First-principles data

- ZnGeCl6 (#148), at the lattice parameters of ZnSnCl6: WC mh* (harmonic average over directions) 2.230 m_0
- Ba4HfO6 (#167), -0.5% (0001) biaxial strain: PBE unit-cell edge length a 10.40 Å, c-axis lattice parameter 12.96 Å, ρ 6.762 g/cm3, average nearest-neighbor distance ⟨dNN⟩ 2.361 Å, shortest center-to-vertex distance in the O coordination polyhedron 2.130 Å, longest O bond length in the first coordination shell 2.130 Å
- BaAg2O2 (#141): PBEsol (remark: doubtful: the differences between the cells may be largely numerical noise or rounding) mh* (harmonic average over directions) 0.563 m_0
- CsRbPb2Cl6 (#123): PET-MAD-S 1.6 (machine-learned potential) E_f -1.75 eV per atom
- HgIn2As2Br2 (#5): PBE minimum optical phonon frequency ω_min at the Γ point (imaginary modes negative) 33.49 cm⁻¹
- Li2NbBiO6 (R3), -2.4% uniaxial strain along [1-100]: PBEsol conduction-band effective mass 0.61 m_0
- CuS (P42/mmc): PBEsol cell volume per atom 17.6 Å³/atom; vs measured: CuS (P63/mmc): volume 17.01 Å³/atom (diffraction)
- Au2Ag3In5Sn2 (#8), -1% (001) biaxial strain: vdW-DF-C09 density of states within about 0.4 eV of the Fermi energy 0.359 states/eV per atom